DFT results

Crystal	Space group	Case	experimental value	Theory	Remark	Result
RbLiH2Br2Cl2	C2	C2 order with 67% unlike pairs	-	TPSSh	-	calculated E_gap 5.66 eV
Nb6GaSn	#200	cell parameters taken from Nb6GaGe	-	PBEsol+DMFT	-	long-time d-shell moment in the paramagnet (maximum over sites) 0.170 Bohr magnetons; largest instantaneous d-shell magnetic moment 1.733 Bohr magnetons; ratio of the quasiparticle effective mass to the band mass 1.127
FeZn2	I4/mmm	spins 120° spiral	-	DFT (PBEsol)	-	net magnetization 0.00 μ_B/atom
Mg3HgSe2Te2	#38	-	-	DFT (PBEsol)	-	orientationally averaged effective hole mass (harmonic average) 0.258 m_0; median energy of optical excitations 4.620 eV
AsS	#15	at 3 gigapascals	-	DFT-LDA	doubtful	m_e* 0.37 m_0
Ga3O	P6322	-	-	WC	-	mean density of states in a window of roughly ±0.2 eV centred on E_F 0.186 states/eV per atom
Mg8SSe7	P3m1	-3% biaxial strain in the (0001) plane	-	evGW0@r2SCAN	-	calculated minimum direct band gap 4.444 eV
MgBe4SSe4	#160	biaxial ε_∥ = +2%, (10-10) plane	-	r2SCAN meta-GGA	-	cell volume per atom 18.8 Å^3/atom
Al2Si2S5O	Cm	-	-	HSE06 hybrid DFT	-	unit-cell edge length a 5.702 Å; length of lattice vector b 9.992 Å; cell parameter along the c axis 6.175 Å; mass per unit volume 2.718 g/cm3; nearest-neighbor distance averaged over all atoms 2.018 Å; β (conventional cell) 95.81 °
Rb2MnI4	I4/mmm	-	-	DFT (PBEsol)	not the ground state	orientationally averaged effective hole mass (harmonic average) 0.357 m_0; Hill shear modulus 5.46 GPa; Hill-averaged Young's modulus 14.60 GPa; c11 27.83 GPa; c12 6.88 GPa; c13 9.52 GPa
Ba3MnSb2O6	#164	-	-	HSE06 hybrid DFT	-	maximum local spin moment 4.496 Bohr magnetons
GaAl3BP5	#160	biaxial ε_∥ = -1%, (10-10) plane	-	r2SCAN meta-GGA	-	m_e* 0.22 m_0
NiAs-type MgTe	-	biaxial ε_∥ = +1.5%, (0001) plane	-	HSE06 hybrid DFT	-	m_e* 0.27 m_0
wurtz-stannite AgCd2GaS4	-	biaxial ε_∥ = -4.5%, (001) plane	-	r2SCAN meta-GGA	-	longest center-to-vertex distance in the S coordination polyhedron 2.551 Å; strain along the (001) plane normal 4.128 %
Sc3CoPt2	#123	at 4 gigapascals	-	LDA (VWN)	-	mean density of states in a window of roughly ±0.2 eV centred on E_F 0.642 states/eV per atom; spin polarization near the Fermi level -4.45 %
B2 PtAl	#221	-	-	EAM (force field)	without LO-TO splitting	highest phonon wavenumber at q = 0 (without LO–TO splitting) 199 1/cm
RbSmO2	#166	+1.5% strain along [0001], no Poisson relaxation	-	HSE06 hybrid DFT	-	maximum local spin moment 5.005 Bohr magnetons
AgBiSiSe4	C2	C2 order	-	r2SCAN meta-GGA	-	formation energy -0.32 eV atom⁻¹
Hf2Mn	#139	-	-	PET-OMat-S (machine-learned potential)	-	Hill shear modulus 27.12 GPa; Hill-averaged Young's modulus 75.47 GPa; c11 228.7 GPa; c12 69.92 GPa; c13 76.14 GPa; c33 156.3 GPa
ZrSc2Pt3Zn3	Amm2	-	-	vdW-DF3-opt1	-	mean density of states in a window of roughly ±0.2 eV centred on E_F 0.752 states/eV per atom
NbMn2Te6	#12	-	-	rVV10	-	formation energy -0.21 eV atom⁻¹
Hf4AuGeC2	#187	biaxial ε_∥ = +1.5%, (0001) plane	-	DFT-LDA	-	calculated E_gap 0.00 eV
CaZnGe	#194	-	-	WC	-	cell volume per atom 21.1 Å^3/atom
AgH2OCl	#51	ε_biax = +2% in the (001) plane, all other strains zero	-	DFT (PBEsol)	-	photon energy at which the absorption coefficient reaches 10 μm⁻¹ 3.679 eV; 589 nm reflectivity 11.79 %; n at 589 nm 2.045; k (589 nm) 0.016; n at 193 nm 1.928; k (193 nm) 0.649
NiV2S6	#12	-	-	PBEsol+DMFT	-	long-time d-shell moment in the paramagnet (maximum over sites) 0.434 Bohr magnetons; largest instantaneous d-shell magnetic moment 1.828 Bohr magnetons; ratio of the quasiparticle effective mass to the band mass 1.373
In3Al2Sb5	#12	-	-	r2SCAN meta-GGA	-	mean density of states in a window of roughly ±0.2 eV centred on E_F 0.547 states/eV per atom
Hf3InP	#63	ε_[010] = +2.4%, uniaxial	-	HSE06 hybrid DFT	-	mean density of states in a window of roughly ±0.2 eV centred on E_F 0.538 states/eV per atom
Tl2MnSiTe4	#121	-	-	HSE06 hybrid DFT	-	B_0 22 GPa
VRe	#166	-	-	HSE06 hybrid DFT	-	mean density of states in a window of roughly ±0.2 eV centred on E_F 0.492 states/eV per atom; Fermi velocity averaged over the Fermi surface 6.965 10⁵ m/s
Pt2Si3	#164	-	-	MGGAC	-	calculated E_gap 0.00 eV
Ag6GeSO8	#141	biaxial ε_∥ = +1%, (001) plane	unstrained Ag6GeSO8 (I41/amd): volume 14.42 Å³/atom (diffraction)	SevenNet-l3i5 (machine-learned potential)	-	cell volume per atom 14.8 Å^3/atom
RuIn2	#70	-	-	MACE-MPA-0 (machine-learned potential)	-	lowest zone-center optical phonon frequency (negative if imaginary) 46.36 1/cm